DFT results

1. Na2CrSe2 (sodium chromium selenide) in #72: hybrid DFT (HSE06) calculated least direct gap 1.99 eV
2. KNaH2 (potassium sodium hydride) in #119: r2SCAN+rVV10 calculated least direct gap 4.35 eV
3. niobium oxytribromide in #113: hybrid DFT (HSE06) calculated least direct gap 3.00 eV
4. lead(II) oxide in #139: hybrid DFT (HSE06) calculated least direct gap 2.87 eV, density 6.34 g/cm³, energy above competing phases 12 meV/atom; vs expt.: PbO (P4/nmm): smallest direct gap 2.84 eV (300 K, optical absorption); PbO (litharge, P4/nmm): density 9.14 g/cm³
5. LiSbTe2 in #166: HSE06+D3 calculated least direct gap 1.07 eV, density 6.16 g/cm³, energy above competing phases 17 meV/atom
6. HgAlS2 (mercury aluminum sulfide) in #12: hybrid DFT (HSE06) calculated least direct gap 3.25 eV
7. LuIn2F9 (lutetium indium fluoride) in #15: hybrid DFT (HSE06) calculated least direct gap 7.47 eV
8. CsRbPdP2 (cesium rubidium palladium phosphide) in #63: hybrid DFT (HSE06) calculated least direct gap 1.85 eV
9. LuBiO3 (lutetium bismuth oxide) in #161: hybrid DFT (HSE06) calculated least direct gap 4.42 eV
10. LaPSe in #11: hybrid DFT (HSE06) calculated least direct gap 1.16 eV
11. Bi2IBr in #12: hybrid DFT (HSE06) calculated least direct gap 1.38 eV; vs expt.: BiBr0.5I0.5 (alloy, C2/m): band gap 0.1 eV (77 K, laser ARPES on cleaved)
12. calcium zirconate in #161: DFT (r2SCAN) calculated least direct gap 5.07 eV